SiO2 (P212121): calculated and measured properties

Density: calculated: DFT-HSE06 2.2 g/cm³; DFT-PBE 2.176 g/cm³; DFT-PBEsol 2.229 g/cm³ | measured: 2.239 g/cm³ (β-tridymite, 428 K)
Volume: calculated: DFT-r2SCAN 14.44 Å³/atom; PBE+D3 12.75 Å³/atom; MACE-MPA-0 (machine-learned potential) 15.51 Å³/atom; DFT-HSE06 15.12 Å³/atom; rigid-ion Morse (force field) 13.28 Å³/atom; Tersoff (force field) 15.31 Å³/atom; DFT-PBEsol 14.92 Å³/atom; PET-OMat-S (machine-learned potential) 15.3 Å³/atom; Vashishta (force field) 13.55 Å³/atom; BKS (force field) 13.18 Å³/atom; PET-OMAD-S (machine-learned potential) 14.89 Å³/atom; non-SCC DFTB (tight binding) 13.51 Å³/atom; DFT-PBE 15.28 Å³/atom | measured: 15.57 Å³/atom (diffraction)